Calculated properties

CaMnVTe3 (P-6m2) / r2SCAN+rVV10 / calculated band gap: 1.04 eV
elpasolite Cs$_2$NaYF$_6$ / an optimally tuned hybrid with spin-orbit coupling / calculated band gap: 12.15 eV
KCrO2 (Fd-3m) / r2SCAN meta-GGA / calculated band gap: 2.11 eV
ZrGe$_3$Se$_3$S$_2$ (P3m1, No. 156) / HSE06 hybrid DFT / calculated band gap: 0.00 eV
scandium manganese phosphide ScMn$_2$P$_2$ (I4/mmm, No. 139) / r2SCAN meta-GGA / calculated band gap: 0.00 eV
alpha-LiSiON / GW (G0W0@r2SCAN) / calculated band gap: 8.33 eV
scheelite-type NaLaW$_2$O$_8$ (I$\bar{4}$, No. 82) / HSE06 hybrid DFT / calculated band gap: 5.71 eV [experiment: NaLaW2O8 (I41/a): optical gap 4.07 eV (powder, UV absorption spectroscopy)]
ordered Hf$_{0.5}$Zr$_{0.5}$OS (P4mm, No. 99) / HSE06 hybrid DFT / calculated band gap: 1.77 eV
Ba$_2$ZnSe$_2$F$_2$ (P$\bar{4}$m2, No. 115) / r2SCANh / calculated band gap: 2.89 eV
Y7FeGe (Immm) / DFT (PBE) / calculated band gap: 0.00 eV
CsTl4F5 (I4/m) / DFT (PBE) / calculated band gap: 3.02 eV
europium indium arsenide EuIn$_2$As$_2$ (P6$_3$/mmc, No. 194) / r2SCAN+rVV10 / calculated band gap: 0.00 eV [experiment: EuIn2As2 (P63/mmc): band gap 0.1 eV (doped, infrared interband onset)]
zinc manganese oxide ZnMn$_2$O$_3$ (P$\bar{3}$m1, No. 164) / r2SCAN meta-GGA / calculated band gap: 1.14 eV
rubidium manganese selenide Rb$_2$Mn$_3$Se$_4$ (C222, No. 21) / HSE06 hybrid DFT / calculated band gap: 2.91 eV
sodium yttrium mercury oxide NaYHg$_2$O$_4$ (R$\bar{3}$m, No. 166) / r2SCAN meta-GGA / calculated band gap: 1.20 eV
BeB$_2$N$_2$ (P3m1, No. 156) / HSE06 hybrid DFT / calculated band gap: 2.03 eV